DFT results

V-Cu-Al compound VCuAl2 (space group P4/mmm, No. 123); r²SCAN+rVV10; density 5.18 g/cm³; energy above competing phases -10 meV/atom; cohesive energy 4.44 eV/atom; states at Fermi level 0.33 per eV per atom
CaCuSb (calcium copper antimonide) (space group Immm, No. 71), spin-unpolarized; DFT-r2SCAN; volume 23.8 Å³/atom [experimental value: CaCuSb (P63/mmc): volume = 23.29 Å³/atom (diffraction)]
Ni-Nb-Al compound Ni2NbAl (space group Fm-3m, No. 225); DFT-r2SCAN; magnetic moment 0.00 μB/atom
Eu-Ni-Hg compound Eu2Ni2Hg (space group Cmmm, No. 65); DFT-r2SCAN; formation energy -0.28 eV/atom
Sc7Ag2Te2 (scandium silver telluride) (space group Imm2, No. 44); r²SCAN+rVV10; shear modulus 35 GPa; Young's modulus 90 GPa
Zr6C3O2(0 0 1) surface (space group C2/m, No. 12); DFT-r2SCAN; surface energy 1.63 J/m2
Dy3BiO3 (dysprosium bismuth oxide) (space group C2/m, No. 12); r²SCAN+rVV10 (remark: 4f moments left out); magnetic moment 0.00 μB/atom
La-Ni-In compound LaNi2In (space group Pmma, No. 51); DFT-r2SCAN; density 7.97 g/cm³; energy above competing phases 4 meV/atom; cohesive energy 4.33 eV/atom; states at Fermi level 0.51 per eV per atom
Tl3AsSe4 (space group Pnma, No. 62); DD-RSH-CAM with spin-orbit coupling; calculated band gap 1.35 eV
Li-Pt compound LiPt (space group P-6m2, No. 187), V_Li^0, lithium-rich environment; DFT-r2SCAN; formation energy 1.09 eV
SrGeTeO6 (space group P312, No. 149); DFT-r2SCAN; formation energy -1.99 eV/atom
Ag2CdGeTe4 (space group I-4, No. 82), V_Te^0; r²SCAN+rVV10; change of the net moment by a vacancy 0.00 μB
NdTe (space group Fm-3m); DFT-r2SCAN; volume 32.1 Å³/atom [experimental value: volume = 30.99 Å³/atom (diffraction)]
Cu2HgSiTe3S(0 0 1) surface (space group Cm, No. 8); r²SCAN+rVV10; surface energy 0.44 J/m2
ScCrTeO6 (space group P-31c, No. 163); r²SCAN+U; magnetic moment 0.00 μB/atom
stannite Cu2HgSnSe4 (space group I-42m), (110) surface; DFT-r2SCAN; surface energy 0.39 J/m2
Mo3N2 (molybdenum nitride) (space group Immm, No. 71); r²SCAN+rVV10; shear modulus 169 GPa; Young's modulus 437 GPa
NaCuZrSe3 (space group Pnma); DFT-r2SCAN; volume 22.5 Å³/atom
Ca2TiO4 (calcium titanium oxide) (space group Pbam, No. 55); DFT-r2SCAN; formation energy -3.34 eV/atom
CsScW2O8 (cesium scandium tungsten oxide) (space group P-3m1, No. 164); DFT-HSE06; calculated band gap 5.87 eV
BaLaAlO4 (barium lanthanum aluminum oxide) (space group P2_12_12_1, No. 19); DFT-r2SCAN; formation energy -3.41 eV/atom
Gd4SiTe3 (space group I4/mmm, No. 139); DFT-r2SCAN; density 7.39 g/cm³; energy above competing phases 42 meV/atom; cohesive energy 4.86 eV/atom; states at Fermi level 0.43 per eV per atom
monoclinic Ga2S3, Cu_i; DFT-r2SCAN; volume that one added Cu atom takes up 11.1 Å³; change of the cell's net moment with one Cu atom added 0.00 μB
Sc3Ru2Zn (space group P4/mmm), interstitial N; DFT-r2SCAN; binding energy of one added N atom 1.40 eV; volume that one added N atom takes up 8.7 Å³; change of the cell's net moment with one N atom added 0.00 μB
Rb2In4O7 (space group P-31m); DFT-r2SCAN; volume 15.7 Å³/atom
D022 HfAl3 (space group I4/mmm, No. 139); r²SCAN+rVV10; elongation of the equilibrium shape 1.09; flatness of the equilibrium shape 1; share of the equilibrium shape on its main form of face 42 %; mean surface energy of the equilibrium shape 1.91 J/m²; formation energy of a 5 nm particle -0.167 eV per atom; sphericity of the equilibrium shape 0.95
Fe32O35 (iron oxide) (space group P1, No. 1); r²SCAN+U; shear modulus 56 GPa; Young's modulus 149 GPa
Be4TeO7 (space group F-43m, No. 216); DFT-r2SCAN; depth of the self-trapped hole's level 1.93 eV; hole self-trapping energy 0.66 eV
InSe3 (space group P1); r²SCAN+rVV10; shear modulus 9 GPa; Young's modulus 24 GPa
SrZn(SO3)2 (space group P2_1/c, No. 14); G0W0 with spin-orbit coupling; calculated band gap 8.36 eV
Co-Pt compound Co4Pt (space group P2_1/m, No. 11); r²SCAN+rVV10; volume 11.6 Å³/atom
NaSb(PO4)2 (space group R-3); DD-r²SCANH with spin-orbit coupling; calculated band gap 7.01 eV